At the revTPSS level, an ultrathin sheet of monoclinic HfZrS<sub>4</sub> [C2/m, #12] (1 monolayer) shows an electron affinity of 5.29 eV.
Measurements on GaSe (phase not stated) find an electron affinity of 3.35 eV. According to HSE06@PBE, an ultrathin sheet of beta-gallium selenide (thickness of 4 layers) has an electron affinity of 3.78 eV.
According to PBEsol, a (1 1 0) slab of tetragonal MgZnO<sub>2</sub> [P4/mmm, #123] (10.7 Å thick layer) has an electron affinity of 3.51 eV.
At the PBE level, the (110) surface of zinc-blende AlP [F-43m] (9.7 Å film) shows an electron affinity of 4.73 eV.
At the HSE06@PBE level, an ultrathin sheet of monoclinic W<sub>2</sub>S<sub>3</sub>Se [Cm, #8] (1 monolayer) (remark: doubtful) shows an electron affinity of 3.17 eV.
In experiments on the (110) surface of GaP (F-43m), the electron affinity is 3.74 eV ((110) face, photoemission ionisation energy less the band gap). According to r2SCAN, a (1 1 0) slab of 3C-gallium phosphide (21.1 Å thick layer) has an electron affinity of 4.24 eV.
Experiment gives ZnS (cubic, F-43m) an electron affinity of 3.9 eV (298 K). At the RPBE level, a (11-20) slab of 4H-zinc sulfide [P6<sub>3</sub>mc, #186] (7.7 Å thick layer) shows an electron affinity of 3.14 eV.
At the r2SCAN+D4 level, an ultrathin sheet of rhombohedral BiSbSTe<sub>2</sub> [R3m, #160] (thickness of 3 layers) (remark: doubtful) shows an electron affinity of 3.97 eV.
When AlN (P63mc) is measured, the electron affinity is 1.9 eV. According to HSE06@PBE, a (1 1 0) slab of zinc-blende aluminum nitride (18.5 Å thick layer) has an electron affinity of 2.42 eV.
At the LDA level, a (11-20) slab of brizziite (sodium antimonate) (8.0 Å thick layer) shows an electron affinity of 5.22 eV.
At the r2SCAN level, a (1 0 0) slab of orthorhombic MgFeF<sub>4</sub> [Cmmm, #65] (6.7 Å thick layer) shows an electron affinity of 4.40 eV.
At the PBEsol level, the (010) surface of Al2PAs [Cm] (6.0 Å film) shows an electron affinity of 5.16 eV.
Experimentally, ZnSe (cubic, F-43m) has an electron affinity of 4.09 eV. According to PBE+D3(BJ), the (10-10) surface of wurtzite ZnSe [P63mc] (13.8 Å film) has an electron affinity of 3.93 eV.
According to revPBE+D3(BJ), a sheet of CdCl2 [R-3m] (1 layer) has an electron affinity of 3.85 eV.
At the PBEsol+D3(BJ) level, a (11-20) slab of rhombohedral Mg<sub>2</sub>HgZn<sub>2</sub>Te<sub>5</sub> [R3m, #160] (6.8 Å thick layer) shows an electron affinity of 3.32 eV.
According to PBEsol, an ultrathin sheet of HfSSe has an electron affinity of 5.23 eV.
According to PBE+D3(BJ), the (100) surface of orthorhombic Mg3SSeTe [Imm2] (d_slab = 6.4 Å) has an electron affinity of 3.08 eV.
At the HSE06@PBE level, a (11-20) slab of rhombohedral PbMgSe<sub>2</sub> [R-3m, #166] (8.1 Å thick layer) shows an electron affinity of 3.17 eV.
At the r2SCAN+D3(BJ) level, a sheet of In2SeS [R3m] (3 layers) (remark: doubtful) shows an electron affinity of 4.85 eV.
According to PBEsol, a (0 1 0) slab of sinoite (disilicon dinitride oxide) (8.3 Å thick layer) has an electron affinity of 3.57 eV.
According to PBE, an ultrathin sheet of Sb<sub>2</sub>Se<sub>2</sub>Te has an electron affinity of 4.76 eV.
At the HSEsol level, a (1 1 0) slab of tetragonal HfTiO<sub>4</sub> (hafnium titanate) [I4<sub>1</sub>md, #109] (4.7 Å thick layer) shows an electron affinity of 3.51 eV.
According to r2SCAN, the (010) surface of Cd2SiO4 [Pbam] (9.7 Å film) has an electron affinity of 4.24 eV.
In the lab, HfO2 (phase not stated) shows an electron affinity of 2.5 eV. At the LDA level, a (1 0 0) slab of tetragonal HfO<sub>2</sub> (hafnium oxide) [P4<sub>2</sub>/nmc, #137] (7.2 Å thick layer) shows an electron affinity of 2.57 eV.
According to HSE06@PBE, the (001) surface of BaAg2SnS4 [I222] (8.3 Å film) has an electron affinity of 3.74 eV.
At the HSE06 level, a (11-20) slab of trigonal YScAlN<sub>3</sub> [P3m1, #156] (9.5 Å thick layer) shows an electron affinity of 1.73 eV.
As measured, CdS (P63mc) has an electron affinity of 4.5 eV (approximate value). According to PW91, the (110) surface of zinc-blende CdS [F-43m] (4.2 Å film) has an electron affinity of 3.95 eV.
At the LDA level, a (0 1 0) slab of monoclinic CuGaSSe [Cc, #9] (7.8 Å thick layer) shows an electron affinity of 4.30 eV.
According to rev-vdW-DF2, an ultrathin sheet of tetragonal LiSbO<sub>2</sub> [P4mm, #99] (1 monolayer) (remark: doubtful) has an electron affinity of 3.45 eV.
According to HSE06@PBE, a (0 0 1) slab of orthorhombic sodium tetrafluoroborate (3.5 Å thick layer) has an electron affinity of 1.32 eV.
In the lab, CdSe (P63mc) shows an electron affinity of 4.87 eV (photoemission ionisation energy minus band gap). At the HSE06 level, a (1 1 0) slab of sphalerite-type cadmium selenide (13.1 Å thick layer) shows an electron affinity of 4.28 eV.
According to LDA, a (1 1 0) slab of zinc-blende SiGe (9.8 Å layer with hydrogen surface passivation) has an electron affinity of 3.64 eV.